First-principles data

Calculations on cubic HfAuAg4 (space group F-43m, cubic) with SG4 yield a density of states within about 0.2 eV of the Fermi level of 0.564 states/eV per atom.

Calculations on rhombohedral CsFeF6 (space group R-3, rhombohedral) with GGA-PBEsol yield a net moment of 0.38 μB/atom.

With GGA-PBEsol, we obtain for rhombohedral CaPO3 (space group R-3, rhombohedral) a volume of 10.2 Å³/atom.

Calculations on orthorhombic CaPb2Te3 (space group Immm, orthorhombic) with HSE yield a calculated smallest direct gap of 1.881 eV and a hole mass (harmonic mean over directions) of 0.178 m_e.

With r2SCANh, we obtain for rhombohedral LuBiC3N6 (space group R3, rhombohedral) (+1% isotropic strain within the (0001) plane) a calculated smallest direct gap of 4.044 eV.

Calculations on Cr2AlN (space group P63/mmc) with r2SCAN+rVV10 yield a volume of 11.5 Å³/atom.

With WC, we obtain for rhombohedral Sn2C3 (space group R3m, rhombohedral) (under an applied pressure of 2 GPa) a density of states within about 0.2 eV of the Fermi level of 0.170 states/eV per atom.

With GGA-PBEsol, we obtain for orthorhombic InCuO (space group Cmme, orthorhombic) (under an applied pressure of 2.5 GPa) a volume of 15.6 Å³/atom.

With HSE, we obtain for tetragonal AuPd2In2 (space group I4mm, tetragonal) a calculated band gap of 0.00 eV.

Calculations on trigonal MgZn5S4Se2 (space group P3m1, trigonal) (under an applied pressure of 2 GPa) with HSE yield a mean electron mass of 0.19 m_e.

With BLYP, we obtain for rhombohedral ordered In0.4Ga0.6N (space group R3m, rhombohedral) a calculated smallest direct gap of 0.347 eV. Experiment gives In0.4Ga0.6N (alloy, P63mc) a band gap of 2.05 eV (film, optical transmission).

Calculations on CsCl-type InLa with GGA-PBEsol yield an energy of formation of -0.53 eV/atom.

With SCAN, we obtain for Ba2Lu2O5 (space group C2/m) a mean electron mass of 0.41 m_e.

With r2SCAN+D4, we obtain for monoclinic C6N4 (space group P2_1/c, monoclinic) (remark: doubtful: it includes the strain energy of another functional's geometry) an energy of formation of 0.59 eV/atom.

Calculations on Ta4Fe2NiPtSn4 (space group I-4) with r²SCAN yield a mean electron mass of 0.81 m_e.

With DFT-LDA, we obtain for rocksalt TiC a density of states within about 0.2 eV of the Fermi level of 0.153 states/eV per atom and a mean Fermi velocity of 5.508 10⁵ m/s.

With HISS, we obtain for rhombohedral Ba2AgAl (space group R3m, rhombohedral) a calculated band gap of 0.00 eV.

Calculations on orthorhombic RbNa2Bi (space group Pmmn, orthorhombic) with r²SCAN yield a transverse speed of sound in a polycrystal of 1.381 km/s and an elastic Debye temperature of 135.2 K.

Calculations on orthorhombic Sc2S3 (space group Fddd, orthorhombic) with r²SCAN yield an onset of strong absorption (10 per μm) of 2.531 eV, a reflectance at 589 nm of 28.18 %, a refractive index at 589 nm of 3.263, an extinction coefficient at 589 nm of 0.036 and a refractive index at 193 nm of 1.767.

With PET-OMat-S (machine-learned potential), we obtain for FeSi-type ZrSb a longitudinal speed of sound in a polycrystal of 4.670 km/s, a transverse speed of sound in a polycrystal of 2.550 km/s and an elastic Debye temperature of 298.0 K.

Calculations on orthorhombic ordered W0.25Mo0.75S0.5Te1.5 (space group Imm2, orthorhombic) (+1.5% isotropic strain within the (010) plane) with rev-vdW-DF2 (remark: doubtful: two programs disagree under rev-vdW-DF2) yield an energy relative to the unstrained cell of 5.357 meV/atom.

Calculations on trigonal ordered In0.5Al0.5BP2 (space group P3m1, trigonal) (-1.5% isotropic strain within the (0001) plane) with SCAN+rVV10 yield a volume of 16.4 Å³/atom.

With HSE, we obtain for rhombohedral LiScBi2O6 (space group R3, rhombohedral) a calculated smallest direct gap of 2.377 eV.

With MACE-MPA-0 (machine-learned potential), we obtain for trigonal BaRuPtO6 (space group P-31c, trigonal) a volume of 15.9 Å³/atom.